First-principles data

crystal, space group, case, functional, remark, result, experiment
ordered Mg0.5Cd0.5Te, Pmc21, -, r2SCAN+rVV10, -, density 4.78 g/cc; energy above the convex hull of competing phases 4 meV atom⁻¹; cohesive energy 2.81 eV atom⁻¹, -
CaCrO4Y, Pc, -, r2SCAN+U, -, magnetization M 0.00 μB/atom, -
Cl3GeK, R-3, -, r2SCAN+rVV10, -, theoretical E_gap 4.00 eV, -
Fe2MnO4, I212121, -, r2SCAN+U, -, density 4.93 g/cc; energy above the convex hull of competing phases 51 meV atom⁻¹, "Fe2MnO4 (spinel, Fd-3m): density 5 g/cm³ (293 K)"
O9Rb2Sr2W2, P-3m1, -, r2SCANh, -, magnetization M 0.00 μB/atom, -
ClRe3Se4, P-1, start: r²SCAN, GW (G0W0@r2SCAN), -, theoretical E_gap 1.92 eV, band gap 1.58 eV (scanning tunnelling spectroscopy)
Rb3B2Cl9, P-1, -, r2SCAN+rVV10, -, "theoretical smallest direct band-gap energy Eg,dir 3.01 eV", -
Li2PdSb2, P21/c, -, r²SCAN, -, magnetization M 0.00 μB/atom, -
S4Sc2Zr, Cmmm, -, r2SCAN+rVV10, -, atomic volume 19.6 Å³ per atom, -
AuSi3Sr, I4mm, -, r²SCAN, -, formation energy per atom -0.38 eV atom⁻¹, -
half-Heusler BiGdPd, -, -, r²SCAN, -, energy change ΔE on giving off solid Gd 2.46 eV atom⁻¹, -
U2BN2, Cmcm, -, r²SCAN, -, theoretical E_gap 0.00 eV, -
F6LiPdRh, R3, -, PBE, -, atomic volume 13.1 Å³ per atom, -
perovskite DyO3V, -, -, r2SCAN+U, -, atomic volume 11.2 Å³ per atom, -
NaLi2Cl3, Pnnm, -, r²SCAN, -, formation energy per atom -2.04 eV atom⁻¹, -
SrIr, P63/mmc, -, r²SCAN, -, density 8.46 g/cc; energy above the convex hull of competing phases -69 meV atom⁻¹; cohesive energy 4.82 eV atom⁻¹; total density of states (TDOS) at EF 0.26 per eV per atom, -
AsEuLi, P-62m, -, r²SCAN, -, formation energy per atom -1.20 eV atom⁻¹, -
Lu3O6Pr, P21/m, -, PBE, 4f levels left out, "theoretical smallest direct band-gap energy Eg,dir 2.53 eV", -
CsNa2Sb, Fm-3m, -, HSEsol, -, theoretical E_gap 1.24 eV, -
EuNa4Si2Te6, C2, -, PBE, -, magnetization M 0.54 μB/atom, -
Ba4K2O11W2, P1, -, r²SCAN, -, atomic volume 17.5 Å³ per atom, -
GaHfN3Zn, R3m, -, r²SCAN, -, atomic volume 11.8 Å³ per atom, -
As6La2Yb7, R-3, -, PBE, -, formation energy per atom -1.11 eV atom⁻¹, -
K2NbP2, Ibam, -, PBEsol, -, density 2.65 g/cc; total density of states (TDOS) at EF 0.26 per eV per atom, -